crystal; symmetry; system; experimental value; theory; result
K2Ag2SeTe; P4mm; +1% biaxial strain in the (001) plane; -; PET-OMat-S (machine-learned potential); lowest optical phonon frequency at Γ (imaginary shown as negative) 19.45 cm-1
hcp Au; -; -; volume 17.77 Å³/atom (diffraction); LAK; volume per atom 19.3 Å3/atom
Y2O2Te; I4/mmm; (001) plane strained biaxially by -1%; -; CHGNet 0.3.0+D3(BJ) (machine-learned potential); "energy relative to the unstrained structure 1.979 meV per atom; mean in-plane stress (negative in compression) -1.683 GPa"
L12 ScAl3; Pm-3m; -; -; r²SCAN; volume per atom 17.1 Å3/atom
ReSTe; F-43m; -; -; GGA-PBEsol; "Hill-averaged shear modulus G_H 46.49 GPa; E_Hill 117.1 GPa; c11 134.7 GPa; c12 54.32 GPa; c44 51.25 GPa; Poisson's ratio ν_H in the Hill approximation 0.259"
Mo; -; -; -; GGA-PBE; "electronic density of states at the Fermi level N(E_F) 0.601 states/eV per atom; average v_F 7.886 10⁵ m/s"
Co2Ni2GeSi3; Pm; -; -; GGA-PBE; volume per atom 12.3 Å3/atom
Sr3GeS; P3m1; -; -; GGA-PBEsol; ΔE_f -0.86 eV/atom